GeSiO₄ (space group #216) (with the lattice vectors of SnSiO₄) was studied in SCAN, where its calculated minimum direct energy gap equals 2.371 eV.

α-HFeO₂ (+1% equibiaxial strain in (010)) was studied in WC, where its calculated minimum direct energy gap equals 0.375 eV.

VSbO5 (space group Amm2) (+6.75% shear strain between [001] and [010]) was studied in GW (G0W0@PBE), where its calculated minimum direct energy gap equals 2.692 eV.

Mg₃ZnO₄ (space group #123) was studied in r2SCAN+D4, where its calculated minimum direct energy gap equals 4.468 eV.

w-boron nitride (space group #186) (+1.5% uniaxial deformation along [0001]) was studied in PBEsol, where its calculated minimum direct energy gap equals 7.977 eV. As measured, BN (hexagonal (h-BN), P63/mmc) has a smallest direct gap of 6.4 eV (film, 300 K, photocurrent spectroscopy).

Within r2SCAN, Tl2As2SnS6 (space group P-3) (+1.5% uniaxial strain along [0001]) is found to have a calculated minimum direct energy gap of 1.443 eV. Experimentally, unstrained Tl2As2SnS6 (P-3) has an optical gap of 1.68 eV (at an unstated temperature, by diffuse reflectance).

carbon dioxide (space group #20) was studied in HSE06@PBE, where its calculated minimum direct energy gap equals 9.383 eV.

Within HSE06@PBE, monoclinic aluminium niobate (space group #12) is found to have a calculated minimum direct energy gap of 5.816 eV.

Within HSE06@PBE, Al₂SbAs (space group #160) (-1.6% equibiaxial strain in (0001)) is found to have a calculated minimum direct energy gap of 1.046 eV.

YSc2N3 (space group C2/m) (-0.5% biaxial strain in the (100) plane) was studied in PBE (remark: doubtful: the gap is so narrow that the bands may be crossed or inverted), where its calculated minimum direct energy gap equals 0.523 eV.

Within rSCAN, Sc₄InN₅ (space group #166) is found to have a calculated minimum direct energy gap of 1.776 eV.

Within PBEsol, Mg₄SeTe₃ (space group #115) is found to have a calculated minimum direct energy gap of 2.104 eV.

Within HSE03, Hf3Si3N8 (space group P-6) is found to have a calculated minimum direct energy gap of 3.164 eV.

Within HSE06@PBE, 10H-silicon carbide (space group #156) (-2% uniaxial deformation along [0001]) is found to have a calculated minimum direct energy gap of 4.182 eV. As measured, unstrained SiC (cubic, F-43m) has a smallest direct gap of 6.0 eV (300 K).

Within GLLB-SC, zinc silicate (space group #122) (-3% equibiaxial strain in (001)) is found to have a calculated minimum direct energy gap of 5.201 eV. In experiments on unstrained Zn2SiO4 (willemite, R-3), the band gap is 5.4 eV.

Within HSE06, a sheet of Sb2S3 (-2% uniaxial strain in its plane, at right angles to a shortest lattice vector) is found to have a calculated minimum direct energy gap of 1.850 eV.